Computed values

PBEsol predicts that W incorporated on the Ti sublattice (W_Ti) in Hf₂TiInN [No. 123] (1 in every 6 substituted) has a substitutional energy of 1.68 eV.

r2SCAN gives the (111) surface of Mg6In2N [Fm-3m] (20.4 Å film) a density of states within about 0.2 eV of the Fermi energy of 0.395 states/eV per atom.

SCAN+rVV10 predicts that a neutral O vacancy defect (Vac_O) in CsGeO₆I [No. 149] (27 atoms per supercell) has a calculated largest energy gap near the Fermi level of 2.640 eV and a calculated energy of the lowest unoccupied state relative to the highest occupied state of 2.640 eV.

PBEsol predicts that the (11-20) face of Ta₂NbWC₃ [No. 160] (7.7-Å-thick slab) has a work function Φ of 4.11 eV.

r2SCAN+D3(BJ)-ATM predicts that rutile VO₂ [No. 136] has a volume of 9.7 Å3/atom. Experimentally, it has a volume of 9.77 Å³/atom (diffraction).

PBEsol+DMFT gives the (100) surface of CaFeSn3 [I4mm] (7.1 Å film) (remark: doubtful: the cells may differ in a second way, such as a distortion that only some of them made, so their differences needn't come from the stated change) a largest long-lived d-shell local moment in the paramagnetic state of 1.910 μ_B.

HSE06 predicts that a neutral Te vacancy defect (Vac_Te) (site 3 of 5) in W₃MoS₃Te₅ [No. 1] (24 atoms per supercell) has a calculated largest energy gap near the Fermi level of 0.214 eV and a calculated energy of the lowest unoccupied state relative to the highest occupied state of 0.214 eV.

HSE06 gives the (001) face of ScMnGe [No. 139] (6.7-Å-thick slab) (remark: doubtful: the cells may be in different spin or electronic states, so their differences needn't come from the stated change) a density of states within about 0.2 eV of the Fermi energy of 0.471 states/eV per atom, a near-EF spin polarization of -42.02 % and a maximum spin magnetic moment on a single atom of 3.476 μ_B.

PBEsol predicts that a neutral vanadium antisite on the Mg site in Mg₂VO₃ [No. 12] (48-atom supercell, referenced to the pure elements) has an energy of formation of 2.14 eV.

HSE12 gives the (001) face of BaTiS₄ [No. 15] (11.1-Å-thick slab) an E_vac − E_CBM of 3.49 eV.

AM05 predicts that the (100) face of MgSnFeF₆ [No. 5] (5.3-Å-thick slab) has a magnetic moment of 0.44 μB/atom.

BEEF-vdW gives the (0001) face of Ni₃AuSb₈ [No. 148] (10.9-Å-thick slab) (remark: doubtful: it includes the strain energy of another functional's geometry) a surface formation energy of 0.96 J/m2.

LDA predicts that the (010) face of Ni₃AgSn₂Bi [No. 8] (10.4-Å-thick slab) (remark: doubtful: it includes the strain energy of another functional's geometry) has a surface formation energy of 1.17 J/m2.

r2SCAN predicts that a neutral Mg vacancy in KNaMg2P2 [P4mm] (24-atom cell) (remark: doubtful: the moment doesn't fit the electron count, so bands are partly filled on this k-mesh) has a M_tot per cell of 1.128 μ_B and a maximum spin magnetic moment on a single atom of 0.233 μ_B.

r2SCAN predicts that Pd₁₀CdNi [No. 12] has an average distance from Ni to its 12 nearest neighbors of 2.731 Å and an average distance from Cd to its 12 nearest neighbors of 2.803 Å.

r2SCAN predicts that Mn substituting for Si in Ge7Si [P1] (1 in 4) (remark: doubtful: the moment doesn't fit the electron count, so bands are partly filled on this k-mesh) has a M_tot per cell of 3.227 μ_B and a maximum spin magnetic moment on a single atom of 3.753 μ_B.

HISS predicts that the (100) face of Ag₂GeS₂Te [No. 44] (8.3-Å-thick slab) has an E_vac − E_CBM of 4.09 eV.

r2SCAN predicts that the (110) face of Sc₅MnCu₄ [No. 123] (6.7-Å-thick slab) has a ⟨dNN⟩ of 2.723 Å, a slab thickness between the outermost nuclei of 4.627 Å and a minimum nearest-neighbour distance of 2.634 Å.

r2SCAN predicts that P substituting for C (next to 3 Hf and 3 Zr) in Hf2Zr3C2N3 [R3m] (1 in 8) has a density of states within about 0.4 eV of the Fermi energy of 0.241 states/eV per atom.

PBEsol gives La₂Co₂PbGe₃Si₂ [No. 5] an enthalpy of formation of -0.57 eV/atom.

HSE06 predicts that a neutral As antisite on the S site (As_S) (site 1 of 2) in Y₆BiAs₂S₃ [No. 2] (36 atoms per supercell) has a density of states within about 0.4 eV of the Fermi energy of 0.272 states/eV per atom.

r2SCAN gives S incorporated on the N sublattice (S_N) in Sc₃SnCN [No. 164] (1 in every 6 substituted) a substitutional energy of 0.60 eV.

r2SCAN predicts that Ca₃Ni₇Si₂ [No. 166] has a bulk elastic modulus of 108 GPa.

HSE06 gives Pd incorporated on the Pt sublattice (Pd_Pt) in Pt₂NiAl₃ [No. 115] (1 in every 8 substituted) a density of states within about 0.4 eV of the Fermi energy of 0.367 states/eV per atom.

r2SCAN predicts that a neutral O vacancy defect (Vac_O) (site 1 of 2) in CdO [No. 186] (supercell of 32 atoms, under oxygen-rich conditions) has an energy of formation of 2.69 eV.

HSE06 predicts that Bi incorporated on the Te sublattice (Bi_Te) in ordered ZnSe₀.₇₅Te₀.₂₅ [No. 38] (1 in every 4 substituted) has a calculated energy of the lowest unoccupied state relative to the highest occupied state of 0.000 eV.

HSE12s predicts that the (110) face of ZrNbN [No. 129] (9.3-Å-thick slab) has a work function Φ of 3.75 eV.

PBEsol predicts that a neutral O interstitial in Ca3MnNiO6 [R-3c] (44-atom cell) (remark: not the ground state) has a M_tot per cell of 20 μ_B and a maximum spin magnetic moment on a single atom of 2.398 μ_B.

r2SCAN gives Ca4Pt8Al5GaSi2 [Cmm2] (far pair) a density of states within about 0.4 eV of the Fermi energy of 0.441 states/eV per atom and a binding energy Eb of the defect pair (negative for attraction) of 0.002 eV.

r2SCAN gives Ag incorporated on the In sublattice (Ag_In) in ZrIn₆ [No. 225] (1 in every 24 substituted) a substitutional energy of -0.31 eV.

r2SCAN predicts that Te incorporated on the Cu sublattice (Te_Cu) in chalcopyrite CuBS₂ (1 in every 8 substituted) (remark: doubtful) has a M_tot per cell of 1 μ_B and a maximum spin magnetic moment on a single atom of 0.285 μ_B.

r2SCAN+rVV10 predicts that the (110) face of Hf₃TaNi₂ [No. 42] (8.8-Å-thick slab) (remark: doubtful: it includes the strain energy of another functional's geometry) has a surface formation energy of 2.57 J/m2.